{"formula": "rhombohedral Pt2Bi3Sb", "sg": "R-3", "xc": "DFT-PBEsol", "volume [Å³/atom]": 24.6}
{"formula": "BaZn2Ga2", "sg": "P4/nmm", "xc": "DFT-PBE", "volume [Å³/atom]": 22.7}
{"formula": "trigonal Ga3Al3As3SbP2", "sg": "P31m", "xc": "DFT-PBEsol", "volume [Å³/atom]": 22.8}
{"formula": "tetragonal LaNi2Ge2", "sg": "I4/mmm", "xc": "AM05", "volume [Å³/atom]": 16.9}
{"formula": "monoclinic YInSc8Ga2N12", "sg": "C2/m", "xc": "DFT-r2SCAN", "volume [Å³/atom]": 11.5}
{"formula": "cubic iron disulfide", "measured": "volume = 13.24 Å³/atom (diffraction)", "xc": "DFT-PBE", "volume [Å³/atom]": 13.3}
{"formula": "orthorhombic GaAl4Sb5", "sg": "Imm2", "xc": "MACE-MPA-0 (machine-learned potential)", "volume [Å³/atom]": 29.9}
{"formula": "monoclinic Al4SbPAs2", "sg": "Pm", "xc": "GFN1-xTB (tight binding)", "volume [Å³/atom]": 22.3}